Benchmark for AuBe (P213)

### Superconducting temperature
| source | value | notes |
|---|---|---|
| measured | 3.2 K | by electrical resistivity, on a polycrystal |
| isotropic Eliashberg theory in PBEsol | 3.2 K | calculated |
| anisotropic Eliashberg theory in PBEsol | 3.5 K | calculated |

### Debye temperature
| source | value | notes |
|---|---|---|
| measured | 295 K | B20 (FeSi type), calorimetric, low-temperature heat capacity |
| r2SCAN | 275 K | calculated |

### Lattice constant a
| source | value | notes |
|---|---|---|
| measured | 4.659 Å | B20 (FeSi type), 300 K, powder X-ray diffraction |
| PBEsol | 4.658 Å | calculated |
| r2SCAN | 4.687 Å | calculated |

### Band gap
| source | value | notes |
|---|---|---|
| measured | 0 eV | a metal, no gap |
| SG4 | 0.00 eV | calculated |
| PBEsol+SOC | 0.00 eV | calculated |
| PBEsol+D3(BJ) | 0.00 eV | calculated |
| PBE | 0.00 eV | calculated |
| TPSS | 0.00 eV | calculated |
| HSE12 | 0.00 eV | calculated |
| r2SCAN+D3(BJ)-ATM | 0.00 eV | calculated |
| PBEsol | 0.00 eV | calculated |
| PBE+SOC | 0.00 eV | calculated |
| RPBE | 0.00 eV | calculated |
| WC | 0.00 eV | calculated |
| LDA | 0.00 eV | calculated |
| HSE06 | 0.00 eV | calculated |
| r2SCAN | 0.00 eV | calculated |

### Electron-phonon coupling
| source | value | notes |
|---|---|---|
| measured | 0.54 | cubic FeSi-type B20, by McMillan's formula, specific heat and McMillan inversion |
| PBEsol | 0.627 | calculated |
| r2SCAN | 0.716 | calculated |
| linear response in PBEsol | 0.6 | calculated |

### Volume
| source | value | notes |
|---|---|---|
| measured | 12.71 Å³/atom | diffraction |
| PET-OMat-S (machine-learned potential) | 13 Å³/atom | calculated |
| r2SCAN+D3(BJ)-ATM | 12.76 Å³/atom | calculated |
| TPSS | 12.92 Å³/atom | calculated |
| LDA | 12.37 Å³/atom | calculated |
| SG4 | 12.59 Å³/atom | calculated |
| PET-OMAD-S (machine-learned potential) | 12.62 Å³/atom | calculated |
| HSE06 | 12.84 Å³/atom | calculated |
| r2SCAN+SOC | 12.77 Å³/atom | calculated |
| PET-MAD-S 1.6 (machine-learned potential) | 12.98 Å³/atom | calculated |
| PBEsol+SOC | 12.56 Å³/atom | calculated |
| r2SCAN | 12.87 Å³/atom | calculated |
| SevenNet-l3i5 (machine-learned potential) | 13.2 Å³/atom | calculated |
| PBE | 13.09 Å³/atom | calculated |
| PBEsol | 12.8 Å³/atom | calculated |